Within PBE, Ga3AlO6 (Cm) (-1.5% uniaxial strain along [001]) (remark: doubtful) is found to have a mh* (harmonic average over directions) of 4.252 m0.
Within MS2, AlBGa2N4 (Pm) (remark: doubtful: it includes the strain energy of another functional's geometry) is found to have a formation enthalpy of -0.81 eV per atom.
Within HSE06@PBE, Pt5S7Se3 (P3m1) (remark: doubtful: the k-points may have missed a band edge, or a crossing of bands) is found to have a calculated band gap Eg of 0.35 eV.
Al2As3In2N (Pm) (+2.4% uniaxial strain along [100], other dimensions held) was studied in LDA, where its mean nearest-neighbour (NN) spacing equals 2.266 Å, its shortest bond length from As to its first coordination sphere equals 2.429 Å and its first-shell As bond distance (max.) equals 2.660 Å.
HLiO (P21/m) was studied in PBE+D3(BJ), where its calculated band gap Eg equals 4.57 eV.
ZrTi3O8 (P2) (at 15 GPa) was studied in PBEsol, where its average volume per atom equals 9.4 A^3/atom.
NbO8Sc2Ta (I-4) (-3% biaxial strain in the (001) plane) was studied in PBEsol (remark: doubtful), where its mh* (harmonic average over directions) equals 1.518 m0.
Within PBEsol, BaHf2O6Sr (Imm2) (at 10 GPa) is found to have a calculated min. direct gap of 3.949 eV.
A two-dimensional (2D) nanosheet of MoS4W (+4% biaxial strain in its plane) was studied in optB88-vdW (remark: without LO-TO splitting), where its maximum zone-center phonon frequency (no LO-TO splitting) equals 419 cm-1.
Within PET-OMat-S (machine-learned potential), β-NNb2 (-1.2% biaxial strain in the (0001) plane) is found to have an E_strain of 3.683 meV atom⁻¹ and a mean in-plane normal stress in the tension-positive convention of -3.570 GPa.
Within GLLB-SC, Ag2KPS4 (I-42m) (+2% biaxial strain in the (100) plane) is found to have a mh* (harmonic average over directions) of 0.676 m0.
AgGaOS (P3m1) (at 2.5 GPa) was studied in SevenNet-l3i5 (machine-learned potential), where its average volume per atom equals 16.3 A^3/atom.
Within PBEsol, AsCd2Mn2P (P4mm) is found to have a magnetization M of 0.00 μB per atom.
Within PBEsol, TlBiSe2 (R-3m) (+2% biaxial strain in the (0001) plane, other dimensions held) is found to have an E_strain of 6.684 meV atom⁻¹ and a mean in-plane normal stress in the tension-positive convention of 1.888 GPa.
Ba3PBi (P-6m2) was studied in PBE, where its calculated band gap Eg equals 0.21 eV.
Co9Ta2Ti (P4/mmm) was studied in PET-OMat-S (machine-learned potential), where its incompressibility equals 217 GPa.
Al2C3N3Ti8 (P-3m1) was studied in MACE-MPA-0 (machine-learned potential), where its softest optical mode frequency at q = 0 (negative if unstable) equals 61.05 cm-1.
Within PBEsol, AlO6Sc3 (R3) (remark: doubtful) is found to have a CBM effective mass of 2.36 m0.
Within HSE06@PBE, O5SbTa (Cmmm) (at 5 GPa) is found to have a calculated min. direct gap of 2.312 eV.
Cd4HgSe5 (I-4m2) was studied in r2SCAN, where its formation enthalpy equals -0.65 eV per atom.
Within PET-OMAD-S (machine-learned potential), GaN2Sc (R-3m) is found to have an incompressibility of 219 GPa.
Co2PdSi6 (P-3m1) (-1.5% biaxial strain in the (10-10) plane) was studied in PBE, where its near-Fermi-level density of states (DOS, window half-width ≈ 0.2 eV) equals 0.274 states/eV per atom.
Within PET-OMat-S (machine-learned potential), AuMn2 (Cmcm) (remark: doubtful: it relaxed to a cell whose proportions differ from the given one's by over 8%) is found to have an average volume per atom of 15.3 A^3/atom. Measurements on AuMn2 (I4/mmm) find a volume of 15.76 Å³/atom (diffraction).
AgSn2 (Fm-3m) was studied in PBE (remark: doubtful), where its near-Fermi-level density of states (DOS, window half-width ≈ 0.2 eV) equals 0.575 states/eV per atom and its average Fermi velocity equals 9.934 10⁵ m/s.
Within GLLB-SC, Ge4SSe2Te (Pm) (-0.5% biaxial strain in the (001) plane) is found to have a calculated band gap Eg of 0.94 eV.
Within SCAN, Co4TiW (F-43m) is found to have a magnetization M of 1.06 μB per atom.
CGeSi2 (R3m) (-1.5% uniaxial strain along [0001]) was studied in GFN1-xTB (tight binding), where its calculated band gap Eg equals 0.00 eV.
Bi2PbPt4Sb (Pmm2) (+3% biaxial strain in the (001) plane, other dimensions held) was studied in PBE, where its near-Fermi-level density of states (DOS, window half-width ≈ 0.2 eV) equals 0.509 states/eV per atom and its mean in-plane normal stress in the tension-positive convention equals 6.080 GPa.
Within r2SCAN+rVV10, Br4SnSr (P4/nmm) (at 1 GPa) is found to have a mh* (harmonic average over directions) of 0.940 m0.
SiGe2N4 (I-42d) (-0.5% biaxial strain in the (001) plane) was studied in WC, where its E_strain equals 0.409 meV atom⁻¹ and its mean in-plane normal stress in the tension-positive convention equals -1.201 GPa.
Within PBE, a two-dimensional (2D) nanosheet of GeS (-1.5% biaxial strain in its plane) is found to have an E_strain of 3.577 meV atom⁻¹ and a mean in-plane 2D stress (positive = tensile) of -0.803 N/m.
Mo2S3Se (Pmn21) (-1.5% biaxial strain in the (010) plane) was studied in GFN1-xTB (tight binding) (remark: doubtful: it relaxed to a cell whose proportions differ from the given one's by over 8%), where its average volume per atom equals 18.0 A^3/atom.